First-principles data

Task: estimate the PBEsol result for orthorhombic Eu2Co3RuSi4 in C222, orthorhombic (ε = +3% along [010], all other strain components zero).
Answer: mean distance to the nearest neighbour 2.432 Å, shortest distance from Ru to its first shell of neighbours 2.328 Å and longest distance from Ru to its first shell of neighbours 2.328 Å

Q: What does PBEsol give for M'-LuTaO4 (biaxial ε∥ = +1.5%, (010) plane)?
A: The volume is 12 Å³ per atom.
In experiments on unstrained LuTaO4 (P2/c), the volume is 11.92 Å³/atom (diffraction).